Computed values

We ran DFT (r2SCAN) on monoclinic InAlGaBP4 (space group Pm, no. 6) and found that its enthalpy of mixing ΔH_mix from the Amm2 end members GaAl2BP4 and GaIn2BP4 is 13.58 meV per atom.
We ran DFT (r2SCAN) on trigonal Zn2HgCdSe4 (space group P3m1, no. 156) and found that its calculated lowest direct bandgap is 0.589 eV.
Measurements on CaGeP2O8 (C2/c) find a volume of 11.48 Å³/atom (293 K, diffraction). We ran DFT (r2SCAN) on monoclinic CaGeP2O8 (space group C2/m, no. 12) and found that its cell volume per atom is 12 Å^3/atom.
We ran DFT-PBEsol on trigonal GeSi11 (space group P3m1, no. 156) and found that its E_f is 0.0 eV/atom.
When TaZnAl2 (space group I-4m2) is calculated with HISS, the calculated band-gap energy is 0.0 eV.
We ran PET-MAD-S 1.6 (machine-learned potential) on rhombohedral ordered Mg0.75Zn0.25Te (space group R-3m, no. 166) and found that its cell volume per atom is 26 Å^3/atom.
We ran MACE-MPA-0 (machine-learned potential) on Zr6PtAg (space group Pm-3) and found that its cell volume per atom is 21 Å^3/atom.
We ran DFT (r2SCAN) on rhombohedral SnPb3S4 (space group R-3m, no. 166) (under 4 GPa) (remark: without LO-TO splitting) and found that its highest Γ-point phonon frequency is 253 cm-1.
We ran PET-MAD-S 1.6 (machine-learned potential) on monoclinic TlWOIBr3 (space group Cm, no. 8) (remark: doubtful: it includes the strain energy of another functional's geometry) and found that its enthalpy of mixing ΔH_mix from the C2/m end members WTlOBr4 and WTlOI4 is -0.112 meV per atom.
We ran DFT-PBEsol on tetragonal NaBSiS4 (space group I-4, no. 82) and found that its long-wavelength index of refraction (isotropic average) is 2.256 and its optical anisotropy Δn (ne − no) is -0.023.
When YScInGa (space group F-43m) is calculated with DFT (LDA), the D(E) averaged from about 0.2 eV below to about 0.2 eV above EF is 0.565 states/eV per atom and the average Fermi velocity is 3.852 10⁵ m/s.
We ran hybrid DFT (HSE06) on tetragonal Bi2PdLa (space group P4/nmm, no. 129) and found that its cell volume per atom is 27 Å^3/atom.